- Ga8Si7CO28 (P1): r2SCAN net spin moment 0.00 μ_B/atom
- ScMgIr2 (P4/mmm): r2SCAN net spin moment 0.00 μ_B/atom
- SmMn6Sn6 (P6/mmm): r2SCAN (remark: 4f moments left out; the magnetic order is undecided) net spin moment 1.63 μ_B/atom [measured: SmMn6Sn6 (Immm): saturation moment per atom = 1 μB (2 K, magnetization isotherms)]
- ullmannite-type IrSbSe (P213): r2SCAN net spin moment 0.00 μ_B/atom